Ho5Re2O12 (C2/m): calculated and measured properties

Volume
- calculated, DFT (r2SCAN): 12.85 Å³/atom
- lab: 13.07 Å³/atom (diffraction)